Simulation summary

crystal  symmetry  case  method  remark  result  measured
TiWSi4  F222, No. 22  -  PET-OMat-S (machine-learned potential)  without LO-TO splitting  highest phonon wavenumber at q = 0 (without LO–TO splitting) 444 1/cm  -
arsenopyrite FeAsS(010)  -  5.6 Å thick film  LDA  doubtful  electron affinity 4.91 eV  -
MnFeP2Te6  R3, No. 146  freestanding sheet, layer count 1  HSEsol  doubtful: this k-mesh is coarse for a metal  workfunction 5.03 eV  -
Al4AsP3  P-43m, No. 215  -  LAK  -  orientationally averaged effective hole mass (harmonic average) 0.357 m₀; maximum zone-centre vibrational frequency of the computational cell 435.1 1/cm; formation energy referenced to the F-43m phases of AlAs and AlP 7.805 meV atom⁻¹  -
Zn4Se2TeS  I-42m, No. 121  neutral Se on the S site (SeS), 32-atom supercell, referenced to the pure elements  LDA  doubtful: it includes the strain energy of another functional's geometry  energy of formation 0.38 eV  -
Sc3AlN4  I4/mmm, No. 139  neutral Sc on the Al site (ScAl), 32-atom host supercell  HSE06  -  calculated largest spacing between adjacent energy levels near the Fermi level 1.266 eV; calculated energy gap between occupied and unoccupied states 1.266 eV  -
CoCu  P-6m2  (11-20) surface, 6.2 Å film  PBE  -  electronic DOS in a window of about ±0.2 eV centered on the Fermi energy 1.078 states/eV per atom; spin polarization near the Fermi level -72.06 %; maximum atom-resolved spin moment 1.889 Bohr magnetons  -
KO3Br  -  film with its surfaces parallel to the (11-20) planes, thickness ≈ 12 Å, Se substituted for the outermost O  PBE0@PBE  -  calculated direct gap Eg,dir 4.194 eV  -
rock-salt YN  -  -  r2SCAN  -  cell volume per atom 14.7 Å3/atom  volume 14.65 Å³/atom (diffraction)
HgZnS2  R3m, No. 160  neutral Hg monovacancy (VHg), 28-atom supercell, referenced to the pure elements  PBEsol  -  energy of formation 2.20 eV  -
stishovite (SiO2)  P42/mnm, No. 136  (001) surface plane, 5.3 Å thick film  PBE  doubtful: it includes the strain energy of another functional's geometry  surface energy σ 0.59 J/m^2  SiO2 (amorphous): mean surface energy 0.259 J/m² (296 K, surface in air, HF solution calorimetry)
t-HfO2(100)  -  7.1 Å thick film  HSE06@PBE  -  calculated energy band gap 5.52 eV  bulk HfO2 (phase not stated): band gap 5.93 eV
NbMoSe4  P-6m2, No. 187  neutral Se monovacancy (VSe) (next to 3 Nb), 24-atom supercell, referenced to the pure elements  PBE+D3(BJ)  -  energy of formation 2.60 eV  -
Ti9Se2  Pbam  (010) surface, 23.0 Å film  PBEsol  -  surface energy σ 1.59 J/m^2  -
Nb2W2CN3  Pm  neutral N vacancy (site 1 of 3), 24-atom cell, from the pure elements  PBEsol  -  energy of formation 3.48 eV  -
Ti5Ge3  P63/mcm, No. 193  Ta at the Ti position (TaTi) (8-fold site), 1/20 substitution  RPBE  doubtful: it includes the strain energy of another functional's geometry  ΔE_sub 0.54 eV  -
Tl2AlInSe4(100)  I-42m, No. 121  8.0 Å thick film  PBEsol  -  ionisation energy 5.79 eV  -
WTe2  Pmn21  sheet, 2 layers  vdW-DF2  -  electronic DOS in a window of about ±0.2 eV centered on the Fermi energy 0.190 states/eV per atom  -
TaNbS4  P2/m, No. 10  freestanding sheet, 2L  optB88-vdW  -  workfunction 5.49 eV  -
Y2TaNbO8  C2  neutral Y vacancy (site 2 of 2), 24-atom cell  WC  doubtful: the cell, or its vacuum, may be too small for this result  calculated largest spacing between adjacent energy levels near the Fermi level 2.814 eV; calculated energy gap between occupied and unoccupied states 0.000 eV  -
InSbSeTe2  R3m, No. 160  neutral Sb monovacancy (VSb), 35-atom supercell, referenced to the pure elements  SevenNet-0+D3(BJ) (machine-learned potential)  -  energy of formation 1.19 eV  -
BaCd2Sb2  P-3m1, No. 164  -  PBEsol  doubtful  electronic DOS in a window of about ±0.2 eV centered on the Fermi energy 0.035 states/eV per atom  -
Nb2Cr2CN  P4mm, No. 99  -  PBEsol  -  E_form -0.65 eV per atom  -
MgSn2PbO4  I4mm, No. 107  -  SevenNet-l3i5+D3(BJ) (machine-learned potential)  -  bulk modulus B0 33 GPa  -